Computed values

Crystal & Symmetry & Case & Functional & Remark & Result & experiment \\
\hline
CClN & R3m & - & LDA & - & lowest q = 0 optical phonon frequency ν_opt (minus sign if imaginary) 155.2 cm⁻¹ & - \\
NbTaY2O8 & Pnc2 & at 12 GPa & r²SCAN & - & volume per atom 12.1 Å³ per atom & - \\
ZnAg2Br4 & Aem2 & - & r²SCAN & doubtful: it includes the strain energy of another functional's geometry & formation energy -0.76 eV/atom & - \\
SnPb2SrTe3S & Pm & +2% uniaxial strain along [100] & LAK & - & electron band mass 0.33 m₀ & - \\
Cu2ZnSiS4 & Pc & -1.5% uniaxial strain along [100] & PBEsol & - & volume per atom 17.5 Å³ per atom & unstrained Cu2ZnSiS4 (Pmn21): volume = 18.26 Å³/atom (296 K, diffraction) \\
TiHf2S6 & P-31m & - & optPBE-vdW & - & calculated band gap 0.67 eV & - \\
Co5MnSb & P4/mmm & - & MACE-MPA-0 (machine-learned potential) & - & formation energy 0.13 eV/atom & - \\
Lu3O & P6322 & - & SevenNet-l3i5 (machine-learned potential) & - & elastic constant C11 62.21 GPa; elastic constant C12 103.2 GPa; elastic constant C13 49.43 GPa; elastic constant C33 139.3 GPa; elastic constant C44 8.31 GPa & - \\
Sn2In6Ba & P4/mmm & - & optPBE-vdW & - & formation energy -0.17 eV/atom & - \\
InZn4Cu5 & P4/mmm & +0.8% uniaxial strain along [110] & r²SCAN & - & mean transverse strain ε_trans -0.271 % & - \\
NiZr3O & Cmcm & -1% uniaxial strain along [100] & EV93 & - & calculated band gap 0.00 eV & - \\
C14H20MnN2S10 & P-1 & - & r2SCAN+D3(BJ) & - & volume per atom 12.8 Å³ per atom & - \\